Within DFT-r2SCAN, Co1 Fe3 Mo1 (P1) (remark: doubtful) is found to have a longitudinal speed of sound in a polycrystal of 6.116 km/s, a transverse speed of sound in a polycrystal of 3.293 km/s and an elastic Debye temperature of 473.6 K.

Within EAM (force field), a (11-20)-oriented surface of Co1 Ni1 (P-6m2) (6.1 Å slab) is found to have a surface energy of 2.15 J/m2.

A (10-10)-oriented surface of sodium azide (R-3m) (7.4 Å slab) was studied in DFT (LDA), where its calculated smallest direct gap equals 1.602 eV.

A (100)-oriented surface of Ca1 Ge2 Pd1 Pt1 (I-4m2) (8.6 Å slab) was studied in optB88-vdW, where its work function equals 4.14 eV.

A two-dimensional (2D) nanosheet of In2 S1 Se1 (Imm2) (2L) was studied in HISS, where its mean electron mass equals 0.20 m_e.

Within r2SCAN+D3(BJ)-ATM, a (110)-oriented surface of Cu1 Nb1 Ru1 (I4mm) (6.8 Å slab) is found to have a work function of 4.64 eV.

Ba1 S3 Si1 (C2/m) was studied in DFT-HSE06, where its calculated band gap equals 3.92 eV.

The (111) surface of Ti2Co6B (Fm-3m) (8.4 Å film) was studied in DFT-PBEsol, where its density of states within about 0.2 eV of the Fermi level equals 1.037 states/eV per atom, its spin polarisation near the Fermi level equals -45.93 % and its largest spin moment on one atom equals 0.734 μB.

Within MACE-MPA-0 (machine-learned potential), Hf3 Ni1 Ru2 (P4/mmm) is found to have an elastic constant C44 of 53.20 GPa, a Poisson's ratio (Hill average) of 0.336, a longitudinal speed of sound in a polycrystal of 4.324 km/s, a transverse speed of sound in a polycrystal of 2.147 km/s and an elastic Debye temperature of 280.4 K.

Phosphorus on the oxygen site (site 4 of 4) in Ba1 Cl2 H2 O7 (C2/c) (substitution level 1/14) was studied in r2SCAN0, where its calculated widest gap near the Fermi level equals 3.184 eV, its calculated gap between filled and empty levels equals 3.184 eV, its net spin moment of the cell equals 1 μB and its largest spin moment on one atom equals 0.387 μB.

Within DFT-HSE06, a (110)-oriented surface of Pb1 Pd2 Sc1 (Fm-3m) (9.3 Å slab) (remark: doubtful: it includes the strain energy of another functional's geometry) is found to have a surface energy of 1.07 J/m2.

Ba2 Nb3 O12 Ta5 (Fmmm) was studied in DFT-r2SCAN, where its volume equals 13.0 Å³/atom.

Within HSE06@PBE, Al1 As1 In1 P1 (Pmn2_1) is found to have a calculated band gap of 1.97 eV.

Within DFT-PBEsol, the (010) surface of Ca5MnP4 (Cm) (4.0 Å film) (remark: not the ground state) is found to have a net moment of 0.50 μB/atom.

Within DFT-r2SCAN, antimony on the nickel site (site 2 of 2) in Ca1 Ni4 O8 (R-3m) (substitution level 1/8) is found to have a substitution energy of -1.55 eV.

Co1 Ir1 La1 (Imma) was studied in DFT-HSE06, where its calculated band gap equals 0.00 eV.

Within DFT-PBEsol, a (101)-oriented surface of Ag9 Cu1 (P4/mmm) (8.5 Å slab) is found to have a density of states within about 0.2 eV of the Fermi level of 0.309 states/eV per atom.

A (100)-oriented surface of Pd3 Pt4 Ru1 (I4/mmm) (5.8 Å slab) was studied in DFT-r2SCAN, where its work function equals 5.30 eV.

Bi substituting for Nb (site 5 of 5) in Nb5CrCN5 (Pm) (1 in 10) was studied in MACE-MPA-0 (machine-learned potential) (remark: not the ground state), where its substitution energy equals 4.90 eV.

Al1 Mn2 O6 (P-31m) was studied in r2SCAN+rVV10, where its net moment equals 0.56 μB/atom.

Within PET-MAD-S 1.6 (machine-learned potential), As1 Ga1 In3 Sb3 (Pm) is found to have a shear modulus (Hill average) of 16.55 GPa, a Young's modulus (Hill average) of 43.66 GPa, a highest zone-centre vibration of the computed cell of 218.2 cm⁻¹, an energy of mixing from In3GaAs4 and In3GaSb4 in the Amm2 structure of 11.61 meV/atom, a Poisson's ratio (Hill average) of 0.319 and a Vickers hardness (empirical estimate) of 2.499 GPa.

Ca2NiWO6 (P21/c) was studied in AK13, where its largest spin moment on one atom equals 1.672 μB. In experiments on it, the ordered moment is 1.94 μB (for Ni, at 10 K, by neutron diffraction, on a powder).

Within DFT-HSE06, cadmium on the tin site (site 1 of 3) in Ag1 Ba2 Pt3 Sn4 (P-4m2) (substitution level 1/16) is found to have a density of states within about 0.4 eV of the Fermi level of 0.426 states/eV per atom.

Within DFT-r2SCAN, a neutral Al interstitial in In3AlPAs3 (Pm) (32-atom cell) is found to have a largest shift of a host atom of 0.219 Å.

Within DFT-PBEsol, a neutral hafnium monovacancy (site 3 of 3) in a sheet of Hf3 S2 Se6 Zr1 (36 atoms per supercell) is found to have an electron affinity of 4.96 eV.

Within DFT-PBEsol, a two-dimensional (2D) nanosheet of Ga3 In1 Se4 (remark: doubtful) is found to have an electron affinity of 4.08 eV.

Within SOGGA, Y substituting for Hf (12-fold site) in Hf4ZrRh (P4/mmm) (6.25% Y) is found to have a density of states within about 0.4 eV of the Fermi level of 1.100 states/eV per atom.

W substituting for Ti in L12 TiAl3 (Pm-3m) (12.5% W) was studied in rMS-RPBEl, where its density of states within about 0.4 eV of the Fermi level equals 0.566 states/eV per atom.

Within HISS, In8 S3 Se3 Te2 (Cm) is found to have a calculated smallest direct gap of 1.471 eV and a hole mass (harmonic mean over directions) of 0.322 m_e.

Within DFT-PBEsol, a (100)-oriented surface of Mo6 Ta1 (I4/mmm) (6.3 Å slab) (remark: doubtful: the cells may differ in a second way, such as a distortion that only some of them made, so their differences needn't come from the stated change) is found to have a work function of 4.02 eV.

Silver on the platinum site (next to 6 Al, 2 Ni and 4 Pt) in Al2 Ni1 Pt3 (C2/m) (substitution level 1/18) was studied in r2SCAN+SOC (remark: doubtful: it includes the strain energy of another functional's geometry), where its substitution energy equals 1.55 eV.

Within DFT-HSE06, a (001)-oriented surface of Al1 Ca6 Mg5 (Immm) (8.2 Å slab) is found to have a work function of 3.20 eV.